First-principles data

1. kesterite-type copper zinc silicon sulfide: DFT (PBEsol) me* 0.21 m_0
2. FeSi-type manganese monosilicide: r²SCAN+rVV10 volume 12 Å³ per atom [lab value: volume = 11.82 Å³/atom (diffraction)]
3. Co4 Ge4 Hf3 [Immm]: SevenNet-l3i5 (machine-learned potential) volume 15 Å³ per atom
4. D019 Ni3Sn, at 2 GPa: DFT (PBEsol) electronic density of states near the Fermi level (within about 0.2 eV) 0.577 states/eV per atom
5. Mo5 N3 V1 [P3m1]: DFT (LDA) electronic density of states near the Fermi level (within about 0.2 eV) 0.632 states/eV per atom
6. B2 RhFe, on the lattice of RhGa: WC net spin moment 2.1 Bohr magnetons per atom [lab value: unstrained RhFe (CsCl-type, Pm-3m): saturation moment per atom = 1.85 μB (polycrystal, 52.0 at.% Rh; high-temperature ferromagnetic phase, extrapolated to 0 K, magnetization)]
7. TaNb2WC4 [R-3m], R-3m order with 20% unlike pairs: hybrid DFT (HSE06) (remark: doubtful: it includes the strain energy of another functional's geometry) ΔHf -0.5 eV atom⁻¹
8. Al2 Ir1 [Fm-3m]: LDA (VWN) electronic density of states near the Fermi level (within about 0.2 eV) 0.417 states/eV per atom, mean magnitude of the group velocity on the Fermi surface 8.478 10⁵ m/s
9. Al1 B1 N2 [Pca21], +1.5% biaxial strain in the (001) plane: DFT (r2SCAN) volume 8 Å³ per atom
10. Nb2 W5 [R-3m]: mBEEF (remark: doubtful: it includes the strain energy of another functional's geometry) ΔHf -0.1 eV atom⁻¹
11. Mn1 Pd1 Pt3 [Imm2]: DFT (PBEsol) (remark: not the ground state) ΔHf -0.2 eV atom⁻¹
12. Al2 Ru1 [I4/mmm], -0.75% biaxial strain in the (100) plane: DFT (PBEsol) volume 14 Å³ per atom
13. C3 La2 Mo2 [C2/m], +1.5% biaxial strain in the (100) plane: LAK (remark: doubtful: the average over energy may be far from the value at the Fermi level itself, and can even change the other way) electronic density of states near the Fermi level (within about 0.2 eV) 0.378 states/eV per atom
14. rhombohedral BiFeO3 [R3c], +4.5% shear strain between [1-100] and [0001]: DFT (LDA) maximum local spin moment 3.829 μ_B [lab value: unstrained BiFeO3 (rhombohedrally distorted perovskite, R3c): ordered moment = 4.11 μB (single crystal, for Fe)]
15. Fe3 Zn1 [Immm]: DFT (r2SCAN) calculated Eg 0.0 eV
16. Al2 Cu1 Ti1 [P4/mmm]: M06-SX calculated Eg 0.0 eV
17. β-quartz silica: DFT (PBEsol) mass density 2.400 g cm⁻³, average nearest-neighbor distance ⟨dNN⟩ 1.617 angstrom, unit cell dimension a 5.086 angstrom, lattice parameter c 5.567 angstrom, shortest distance between silicon and a neighbouring atom 1.617 angstrom [lab value: density = 2.53 g/cm³ (β-quartz), a = 4.999, c = 5.457 Å (β-quartz (high temperature), high-temperature phase)]
18. C4H2N4S4 [C2/c], at 6 GPa: rVV10 (remark: doubtful: two programs disagree under rVV10) me* 1.95 m_0
19. scheelite lutetium niobate [I41/a], +1.6% biaxial strain in the (001) plane: hybrid DFT (HSE06) strain perpendicular to the (001) plane -0.952 %
20. ZrNbGe2 [P-6m2], at 5 GPa: DFT (PBEsol) electronic density of states near the Fermi level (within about 0.2 eV) 0.528 states/eV per atom, mean magnitude of the group velocity on the Fermi surface 5.123 10⁵ m/s
21. S2 Se2 Ti1 V1 [P-3m1]: rVV10 net spin moment 0.1 Bohr magnetons per atom
22. CoPtNi2Si5 [P3m1]: DFT (PBEsol) calculated Eg 0.0 eV
23. As1 B2 P1 [P3m1], +2.4% biaxial strain in the (0001) plane: GFN1-xTB (tight binding) volume 13 Å³ per atom
24. Ir3 Ni1 Si2 [Fmmm]: MACE-MPA-0 (machine-learned potential) volume 14 Å³ per atom
25. Au3 Zr5 [P4/mmm]: DFT (LDA) (remark: doubtful: it includes the strain energy of another functional's geometry) ΔHf -0.5 eV atom⁻¹
26. Mo1 Sn1 V2 [Ama2], +1.5% biaxial strain in the (010) plane: DFT (PBEsol) volume 15 Å³ per atom
27. C4 Ge1 Si4 Sn1 [Cm]: PET-MAD-S 1.6 (machine-learned potential) GH 119.0 GPa, isotropic Young's modulus in the Voigt–Reuss–Hill (VRH) scheme 286.9 GPa, Poisson's ratio νH in the Hill approximation 0.206, theoretical Vickers hardness (Hv, empirical model) 17.96 GPa, polycrystalline P-wave velocity 8.440 km s⁻¹, polycrystalline shear wave velocity 5.138 km s⁻¹
28. Cd1 K2 Si1 Te4 [Fmm2], +2.25% biaxial strain in the (010) plane: DFT (PBEsol) harmonic average of the effective mass of holes over crystal directions 0.596 m_0, strain energy per atom 4.271 meV per atom, mean in-plane stress σ∥ (positive = tensile) 0.925 GPa
29. Mo2Co2Al [Immm]: RPA@r²SCAN ΔHf 0.1 eV atom⁻¹
30. Ag14 Al1 Co1 [Cmmm]: DFT (LDA) net spin moment 0.1 Bohr magnetons per atom
31. Ba2 Mg1 O6 Se1 [Fm-3m]: MACE-MPA-0 (machine-learned potential) (remark: without LO-TO splitting) ω_max(Γ) 613 1/cm
32. Fe1 Ge2 Lu1 Zr1 [C2/m]: DFT (PBEsol) ΔHf -0.7 eV atom⁻¹